DFT results

| Crystal | Symmetry | Case | Method | Cell volume per atom [Å3/atom] | measured |
|---|---|---|---|---|---|
| CsRbAg2Te2 | P-3m1 | - | HSE06 | 37 | - |
| Ti2Pt2NiCuAl2 | P-4m2 | - | r2SCAN | 14 | - |
| Rb3KI8 | Cm | - | rev-vdW-DF2 | 50 | - |
| KNaMg2Si4O10F2 | C2/m | -4.5% strain applied along the [100] axis | PET-MAD-S 1.6 (machine-learned potential) | 12 | unstrained KNaMg2Si4O10F2 (C2/m): volume 12.02 Å³/atom (diffraction) |
| CsBrF2 | R-3m | under biaxial strain of +1.5% in the (0001) plane | AM05 | 25 | - |
| YZnNiGe2 | I-4m2 | - | PBEsol | 16 | - |
| RbBrCl2 | R-3m | - | LDA | 27 | - |
| W2Se5O | I4/mmm | - | PBEsol | 26 | - |
| TiTaN2 | P-3m1 | - | LDA | 10 | - |
| Ti6HfAl | P-6m2 | - | LDA | 17 | - |
| Mg2Al3GaO8 | R-3m | - | PBEsol | 10 | - |
| LaTiO | P4/nmm | - | rVV10 | 18 | - |